Simulation summary

We ran r2SCAN meta-GGA on ordered Mo0.5W0.5O3 [P4mm, #99] (biaxially strained by +0.75% in the (001) plane) and found that its volume per atom is 14.2 A^3/atom.
When Pb4SnS5 [Immm] is calculated with r2SCAN meta-GGA, the volume per atom is 26.3 A^3/atom.
We ran PET-OMAD-S (machine-learned potential) on MnP-type palladium monosilicide (biaxially strained by +1.5% in the (001) plane) and found that its volume per atom is 14.7 A^3/atom. As measured, unstrained PdSi (Pnma) has a volume of 14.65 Å³/atom (diffraction).
We ran PET-OMat-S (machine-learned potential) on M'-type yttrium tantalate (ε_[010] = +2%, uniaxial) and found that its volume per atom is 12.8 A^3/atom. Measurements on unstrained YTaO4 (P2/c) find a volume of 12.22 Å³/atom (diffraction).